DFT results

We ran r2SCAN+rVV10 on CaHf2S4 (P2/m) and found that its density is 5.89 g/cm³, its cohesive energy is 5.93 eV/atom and its states at Fermi level is 0.314 per eV per atom. When PbIn2O4 (No. 227) is calculated with r²SCAN, the density is 7.80 g/cm³, the energy above competing phases is 56 meV/atom and the cohesive energy is 4.33 eV/atom. When Ca2TiO4 (I4/mmm) is calculated with HSE06, the calculated least direct gap is 3.82 eV, the density is 3.70 g/cm³ and the energy above competing phases is 68 meV/atom. We ran r2SCAN+D4 on AgBr2 (No. 12) and found that its volume is 28 Å³ per atom. We ran r²SCAN on LiUSiO5 (No. 62) and found that its volume is 14 Å³ per atom. We ran a calculation of effective masses (r2SCAN on HSE06+D3's structure, without spin-orbit coupling) on Sc2Se3 (No. 12) and found that its mean hole mass is 0.46 mₑ, its density-of-states mass of the electrons is 0.76 mₑ, its electron mass in the lightest direction is 0.33 mₑ, its electron mass in the heaviest direction is 0.62 mₑ, its electrons' distance to the next band at their edge is 1.42 eV and its density-of-states mass of the holes is 0.61 mₑ. When NaDyPb2 (No. 123) is calculated with PBEsol, fully quasi-harmonic, the mean linear thermal expansion at 300 K in the full quasi-harmonic approximation by PBEsol is 27.8 10⁻⁶/K. We ran r2SCAN, from the Fermi surface on Nb3GaN (No. 63) and found that its mean plasma frequency is 3.77 eV. We ran r2SCAN+rVV10 on Rb2AgSbCl6 (No. 87) and found that its hole mass in the heaviest direction is 0.81 mₑ, its holes' distance to the next band at their edge is 1.17 eV, its electrons' least distance to the next band, among the states near their edge is 1.44 eV, its holes' least distance to the next band, among the states near their edge is 1.02 eV, its greatest mass of either carrier in any direction is 0.81 mₑ and its greater of the two carriers' density-of-states masses is 1.24 mₑ. When In2Te3 (No. 9) is calculated with r2SCAN+rVV10, the energy of formation is -0.4 eV per atom. Experiment gives In2Te3 (F-43m) a formation enthalpy of -192 kJ/mol, or -0.398 eV/atom. We ran GGA-PBEsol on B2 FeRh and found that its net moment is 0.0 μB per atom. In experiments on it, the saturation moment per atom is 1.85 μB (CsCl-type, polycrystal, 52.0 at.% Rh; high-temperature ferromagnetic phase, extrapolated to 0 K, magnetization). When PaZn3 (No. 194) is calculated with r²SCAN, the energy of formation is -0.1 eV per atom. We ran r2SCAN, averaged at 300 K on rhombohedral LaGaO3 (R-3c) and found that its mean hole mass is 1.52 mₑ. We ran r²SCAN on Sb2O2ICl (P-1) and found that its calculated Kane energy of the transition across the least direct gap is 2.88 eV. We ran r2SCAN+rVV10 on Ca2CuPBr2 (P63/mmc) and found that its volume is 25 Å³ per atom. We ran r2SCAN+rVV10 on LiLaSiS4 (No. 82) and found that its density is 3.32 g/cm³ and its cohesive energy is 4.89 eV/atom. When NaMgRhH6 (F-43m) is calculated with r²SCAN, the density is 3.30 g/cm³ and the cohesive energy is 2.85 eV/atom. We ran r2SCAN+D4 on Hg2SbF7 (No. 12) and found that its volume is 21 Å³ per atom. We ran r²SCAN on Al4Sb2O9 (P-3) and found that its volume is 13 Å³ per atom. When LiSc(CN2)2 (No. 10) is calculated with r2SCAN+D4, the static permittivity is 15. When LaCl3 (No. 221) is calculated with HSE06, the calculated band gap is 4.0 eV. As measured, LaCl3 (P63/m) has a band gap of 7.0 eV. When Na2AuC6 (No. 164) (wavelength: 633, thickness: 10) is calculated with GGA-PBE, the least plasma energy over polarisations is 1.91 eV, the width of the clear window above the lowest plasmon is 0.57 eV, the reflectance at 633 nm is 5 %, the plasmonic quality −ε1/ε2 at 633 nm is 0.00, the lightness L* is 42 and the redness a* is -2. We ran r²SCAN on W2Os2Al11 (P-1) and found that its root-mean-square Fermi velocity is 2.50 10⁵ m/s. We ran HSE06 on BaSiB2O6 (No. 1) and found that its calculated band gap is 7.6 eV. We ran r²SCAN on Sr2NbO3N (No. 71) and found that its mean electron mass is 0.28 electron masses. We ran r²SCAN on KTlCl2 (No. 123) and found that its electronic permittivity is 3.30. We ran r²SCAN on ScNi4H4 (No. 87) and found that its energy of formation is -0.2 eV per atom. When ordered Ba0.5Ca0.5TiO3 (No. 26) is calculated with r²SCAN (remark: without LO-TO splitting), the top optical phonon is 832 cm⁻¹. We ran time-dependent LDA on Li2MgSiS4 (No. 121) and found that its main peak of electron energy loss by TDDFT is 17.8 eV. When SmB2C2 (No. 127) is calculated with r²SCAN, the density is 6.06 g/cm³, the energy above competing phases is -83 meV/atom and the states at Fermi level is 0.19 per eV per atom. When Ti3O (No. 182) is calculated with r²SCAN, the energy of formation is -1.5 eV per atom. When KBF4 (No. 121) is calculated with GGA-PBEsol, the density is 2.22 g/cm³. Experiment gives KBF4 (orthorhombic, Pnma) a density of 2.505 g/cm³ (298 K).